Sr$_2$HfTiO$_6$ [#25] by PBEsol => volume 12.9 Å³/atom
Rb$_5$Cl$_4$I [#123] by GW (G0W0 from PBEsol) => theoretical band gap 6.20 eV
MoSSe, ultrathin sheet by HSE06 (remark: doubtful) => electron affinity 3.66 eV
MoNbS$_4$ [#187], +2.4% equibiaxial strain in (0001), other strain components zero by PBE+D3(BJ) => mean distance to the nearest neighbour 2.452 Å, shortest distance from S to its first shell of neighbours 2.436 Å, longest distance from S to its first shell of neighbours 2.468 Å
ZrTa$_2$C$_3$ [#164] by rev-vdW-DF2 => volume 11.7 Å³/atom
Sc$_4$GeTe$_7$ [#164] by rev-vdW-DF2 => volume 29.2 Å³/atom
RbCsCuBr4 [I-4m2] by r2SCAN => volume 39.2 Å³/atom
SnGa$_2$O$_4$ [#40] by PBE0@PBE => theoretical smallest direct gap 4.836 eV
Pb$_4$SiIBr$_3$ [#215], lattice fixed to that of Ca$_4$SiIBr$_3$ by PBE (remark: doubtful) => density of states within about 0.2 eV of the Fermi level 0.349 states/eV per atom
MgCdZnO$_3$ [#156], under biaxial strain of -2% in the (0001) plane by HSE06@PBE => theoretical band gap 2.75 eV
BiSbSe2Te, sheet by PET-OMat-S+D3(BJ) (machine-learned potential) (remark: without LO-TO splitting) => highest zone-center phonon 193 cm-1
ZnNiB [Pmn21] by WC => volume 10.5 Å³/atom
Li$_2$TaAsO$_6$ [#148] by LDA => electron effective mass 0.68 m_e
MgZnSi2O6 [Cm], +1.5% biaxial strain in the (100) plane by LDA => energy relative to the unstrained cell 4.693 meV/atom, mean in-plane stress, positive in tension 5.045 GPa
NaH2N [I-4] by MACE-MPA-0 (machine-learned potential) => volume 12.8 Å³/atom [experimental value: NaH2N (Fddd): volume = 11.79 Å³/atom (diffraction)]
Nb2O5 [Pbam] by PBEsol => formation energy -2.63 eV/atom [experimental value: Nb2O5 (phase not stated): formation enthalpy = -1901.6 kJ/mol (298 K)]
Mg$_2$Pb$_3$Se$_5$ [#139], ε_[100] = +1.6%, uniaxial by PET-OMat-S (machine-learned potential) => volume 27.0 Å³/atom
NbSiC2 [R3m] by PET-OMat-S (machine-learned potential) => formation energy 0.13 eV/atom
Zn$_2$SnSe$_2$Te [#156], at 1.5 GPa by WC => theoretical band gap 0.00 eV
ZnCdSSe [#6], ε_[010] = -2%, uniaxial by r2SCAN => longest distance from Cd to its first shell of neighbours 2.635 Å, mean transverse strain 0.623 %
Cd$_2$Ga$_2$O$_5$ [#164], at 6 GPa by rev-vdW-DF2 => change in volume -5.683 %
Mg$_5$Zn$_2$O$_7$ [#12], ε_[010] = +1.5%, uniaxial by PBEsol (remark: without LO-TO splitting) => highest zone-center phonon 571 cm-1
Nb$_2$Mo$_2$SSe$_7$ [#156], under biaxial strain of +1% in the (0001) plane by PBE+D3(BJ) => strain normal to the (0001) plane -0.416 %
ZnGeO$_2$ [#12], at 1.5 GPa by rev-vdW-DF2 => volume 11.8 Å³/atom
PbI$_2$, ultrathin sheet by TPSS (remark: without LO-TO splitting) => highest zone-center phonon 118 cm-1
RuNiAl$_2$ [#123] by RPBE (remark: without LO-TO splitting) => highest zone-center phonon 367 cm-1
TeI$_2$ [#136] by HSE06@PBE => theoretical band gap 1.38 eV
NiPS$_3$ [#12] by rev-vdW-DF2 => theoretical smallest direct gap 0.624 eV [experimental value: optical gap = 1.8 eV (roughly, the onset of absorption above weak d–d peaks, between 10 and 400 K, by spectroscopic ellipsometry, on a single crystal)]
Ag6InSn [P4/mmm] by LDA (remark: doubtful) => density of states within about 0.2 eV of the Fermi level 0.317 states/eV per atom
Ru$_3$Zr$_2$N$_5$ [#166] by PET-OMat-S (machine-learned potential) => volume 10.5 Å³/atom
AlGa$_2$N$_3$ [#9], ε_[100] = -0.5%, uniaxial by PBE => electron effective mass 0.22 m_e
LaSc$_2$S$_4$I [#123] by PET-OMAD-S (machine-learned potential) (remark: without LO-TO splitting) => highest zone-center phonon 303 cm-1